First-principles data

* MgCu2O3 (Imm2): DFT (PBE) ΔH_f -1.13 eV/atom
* SnSiO4 (Cmmm), on the lattice of TiSiO4: BLYP computed direct gap E_g,dir 2.210 eV
* rock salt AlN, -3% biaxial (001) strain at constant perpendicular cell length: DFT (PBEsol) (remark: without LO-TO splitting) maximum zone-center phonon frequency (no LO-TO splitting) 599 cm⁻¹; vs measured: AlN (F-43m): highest zone-centre phonon 646 cm⁻¹ (film, infrared spectroscopic ellipsometry)
* LaVGe3 (P63/mmc): MACE-MPA-0 (machine-learned potential) ΔH_f -0.58 eV/atom